DFT results

[DFT-r2SCAN] Ta2N (P-3m1, trigonal): shear elastic modulus = 119 GPa, Young modulus = 314 GPa [measured: Ta2N (P63/mmc): Young's modulus 350 GPa (as-sputtered, less dense than annealed film, on sapphire, nanoindentation)]
[DFT-r2SCAN] Pr2ScSi2 (P4/mbm, tetragonal), (201) slab: work function = 3.45 eV
[G0W0@HSE06] antiperovskite Ca3SnO (Pm-3m), start: HSE06: smallest direct quasiparticle gap from G0W0 on top of HSE06 = 0.68 eV, difference between the lowest direct and fundamental band gaps (E_dir − E_g) from G₀W₀ on top of HSE06 = 0.00 eV
[r2SCAN+U] NaV3O8 (P2_1/m, monoclinic): calculated bandgap = 2.00 eV
[DFT-r2SCAN] La5AgTe4 (I4/m, tetragonal): crystallographic density D_x = 6.46 g/cc, decomposition energy (negative if stable) = 17 meV per atom, atomisation energy per atom = 4.67 eV per atom, electronic DOS g(E_F) = 0.51 per eV per atom
[r2SCAN+rVV10, against HSE06's band edges] Ag2In2Se3S (C2), interstitial H: formation energy of interstitial H⁺ with the Fermi level at the valence band maximum = 0.52 eV
[DFT-r2SCAN] AgZn4 (P2_1/m, monoclinic): V/N = 14.6 Å^3/atom
[DFT-r2SCAN] MgZr8 (I4/mmm, tetragonal), (001) slab: work function = 3.51 eV
[DFT-r2SCAN] Cu2InSe2S (Cc, monoclinic), (110) slab: γ_surf = 0.45 J m-2
[an estimate of Ce³⁺'s light (r2SCAN+U ΔSCF and a learned potential's force constants)] BaLaAlO4 (P2_12_12_1, orthorhombic): estimated Stokes shift for trivalent cerium = 0.33 eV, estimated bandwidth of each component of the Ce³⁺ emission doublet at 300 K = 233 meV
[DFT-HSE06] wurtzite-stannite Cu2ZnSiSe4: formation energy of the most stable exchange antisite pair = 0.19 eV
[DFT-r2SCAN] Hf2Al3 (Fdd2), (101) surface (remark: on the HfAl side of (101), next to Hf): CH4 dissociation barrier relative to the adsorbed molecule at the r2SCAN level = 0.52 eV, r2SCAN E_act for surface dissociation of CH4 (gas-phase initial state) = 0.23 eV, r2SCAN dissociative adsorption energy of CH4 (adjacent fragments) = -1.61 eV, CH4 dissociation TS energy (r2SCAN) = 0.23 eV
[r2SCAN+rVV10] AgCuZnSiTe4 (I-4, tetragonal), (001) slab (remark: may be polar): γ_surf = 0.97 J m-2
[DFT-PBEsol] CeNi2Si3 (I4/mmm, tetragonal): E_form = -0.73 eV per atom
[DFT-r2SCAN] Zr2Zn3Al (Pmm2): shear elastic modulus = 84 GPa, Young modulus = 202 GPa
[the study of adsorption in HSE06 (starting from r2SCAN's structures)] Ti3NbAl2 (P-3m1), (11-20) surface: OH adsorption energy (HSE06) = -2.61 eV, Cl adsorption energy (HSE06) = -2.85 eV, HSE06 adsorption energy of Cl relative to that of OH = -0.24 eV
[DFT-r2SCAN] InOF (Fddd): E_form = -2.30 eV per atom
[r2SCAN+rVV10] YAs (F-43m, cubic): V/N = 33.2 Å^3/atom [measured: YAs (Fm-3m): volume 24.21 Å³/atom (diffraction)]
[DFT-r2SCAN] cristobalite-type GeO2 (P4_12_12, tetragonal): crystallographic density D_x = 3.94 g/cc, decomposition energy (negative if stable) = 72 meV per atom, atomisation energy per atom = 4.93 eV per atom [measured: GeO2 (amorphous, vitreous): density 3.637 g/cm³ (298 K); GeO2 (phase not stated): cohesive energy 340.9 kcal/mol (atomization energy per formula unit)]
[DFT-r2SCAN] Er2Cr2C3 (C2/m, monoclinic), (001) slab: γ_surf = 1.66 J m-2
[DFT-PBEsol] Nd3B2N4 (Immm, orthorhombic), (121) slab: work function = 2.30 eV
[DFT-r2SCAN] Ir2BeAl (Fm-3m): net spin moment = 0.00 μ_B/atom
[r2SCANh] CaZn7Ta8O28 (C2, monoclinic): calculated bandgap = 4.92 eV
[DFT-r2SCAN] Ag3PS4 (Pmn21), (110) surface: γ_surf = 0.22 J m-2
[DFT-r2SCAN] Zn2SnS4 (I-42m, tetragonal), (101) slab: ionization potential (IP) = 6.60 eV
[the study of doping limits (r2SCAN+rVV10, against HSE06's band edges)] Zn(N3)2 (P2_1/c, monoclinic): n-type doping limit below the conduction band minimum = 1.72 eV, p-type doping limit above the VBM = 2.93 eV
[derived from HSE06, and from the study of doping limits (r2SCAN, against HSE06's band edges)] MgInGaTe4 (I-4): energy difference between the n-type and p-type doping limits = 0.76 eV
[DFT-r2SCAN] La2AlTe (Cmcm, orthorhombic): calculated bandgap = 0.00 eV
[DFT-r2SCAN] Zr5Ge3 (P6_3/mcm, hexagonal) (remark: another defect is cheaper): formation energy of the most stable exchange antisite pair = 4.82 eV
[DFT-r2SCAN] YAgGa (C2/m, monoclinic): calculated bandgap = 0.00 eV
[DFT-r2SCAN] C15 CaIr2, (100) slab: γ_surf = 1.80 J m-2
[DFT-r2SCAN] Mg2ZnO3 (Immm, orthorhombic): crystallographic density D_x = 4.75 g/cc, decomposition energy (negative if stable) = 30 meV per atom, atomisation energy per atom = 4.73 eV per atom